Simulation summary

alpha-Ti [P63/mmc], +2.4% biaxial strain in the (10-10) plane by HISS -> electronic DOS in a window of about ±0.2 eV centered on the Fermi energy 0.570 states/eV per atom, mean carrier speed at the Fermi energy 4.222 10⁵ m/s, strain energy Es 15.33 meV per atom, average in-plane stress (tensile positive) 6.142 GPa
cubic Nb6PtAg [No. 200] by WC -> electronic DOS in a window of about ±0.2 eV centered on the Fermi energy 1.207 states/eV per atom
tetragonal SrCa2LaRh [No. 123] by r²SCAN -> electronic DOS in a window of about ±0.2 eV centered on the Fermi energy 0.788 states/eV per atom, isotropically averaged Drude plasma energy 2.891 eV, basal-plane Drude plasma energy ħω_p 2.849 eV, ħω_p,c 2.971 eV, mean ρ0 × λ over crystal directions 24.16 10⁻¹⁶ Ω m², product of resistivity and electron mean free path in the ab plane 24.81 10⁻¹⁶ Ω m²
rhombohedral Mg2Cu3S4Te [No. 160] by HSE06 -> electronic DOS in a window of about ±0.2 eV centered on the Fermi energy 0.503 states/eV per atom
monoclinic ordered NiTe0.25S0.75 [No. 6], +1.5% uniaxial strain along [100], other dimensions held by HSE06 -> electronic DOS in a window of about ±0.2 eV centered on the Fermi energy 0.506 states/eV per atom
gupeiite (Fe3Si), -1.2% uniaxial strain along [110] by r2SCAN+rVV10 -> electronic DOS in a window of about ±0.2 eV centered on the Fermi energy 0.716 states/eV per atom, mean carrier speed at the Fermi energy 4.080 10⁵ m/s, near-EF spin polarization -41.84 %, largest atomic spin magnetic moment 2.653 μ_B, strain energy Es 0.380 meV per atom, uniaxial stress (+ tensile, − compressive) -1.086 GPa [experimental value: unstrained Fe3Si (Fm-3m): ordered moment 1.2 μB (for Fe)]
orthorhombic ordered RhCd0.5Hg1.5 [No. 65], -3% uniaxial strain along [010] by SCAN -> electronic DOS in a window of about ±0.2 eV centered on the Fermi energy 0.369 states/eV per atom
cubic LiPd2In [No. 225] by PBEsol -> electronic DOS in a window of about ±0.2 eV centered on the Fermi energy 0.423 states/eV per atom, mean carrier speed at the Fermi energy 7.328 10⁵ m/s
orthorhombic LaYCu2Ga6 [No. 38] by r2SCAN+SOC -> electronic DOS in a window of about ±0.2 eV centered on the Fermi energy 0.271 states/eV per atom
tetragonal TiCoPtGa [No. 119], at 4 GPa by LDA -> electronic DOS in a window of about ±0.2 eV centered on the Fermi energy 0.430 states/eV per atom, mean carrier speed at the Fermi energy 2.252 10⁵ m/s
W2SiGe [Cmmm], on the lattice of Ti2SiGe by r2SCAN-L -> electronic DOS in a window of about ±0.2 eV centered on the Fermi energy 0.796 states/eV per atom, mean carrier speed at the Fermi energy 5.236 10⁵ m/s
tetragonal BaZnGa2Al [No. 119] by BEEF-vdW -> electronic DOS in a window of about ±0.2 eV centered on the Fermi energy 0.346 states/eV per atom
orthorhombic SrCa2Ga4 [No. 71], +1.2% biaxial strain in the (001) plane by r²SCAN -> electronic DOS in a window of about ±0.2 eV centered on the Fermi energy 0.549 states/eV per atom, strain energy Es 2.308 meV per atom, average in-plane stress (tensile positive) 0.989 GPa
cubic ZrNbV4 [No. 216], on the lattice of TaNbV4 by vdW-DF3-opt2 -> electronic DOS in a window of about ±0.2 eV centered on the Fermi energy 1.566 states/eV per atom
cubic TiW2 [No. 227] by WC -> electronic DOS in a window of about ±0.2 eV centered on the Fermi energy 0.481 states/eV per atom
trigonal VWSi2C4 [No. 156] by AM05 -> electronic DOS in a window of about ±0.2 eV centered on the Fermi energy 0.329 states/eV per atom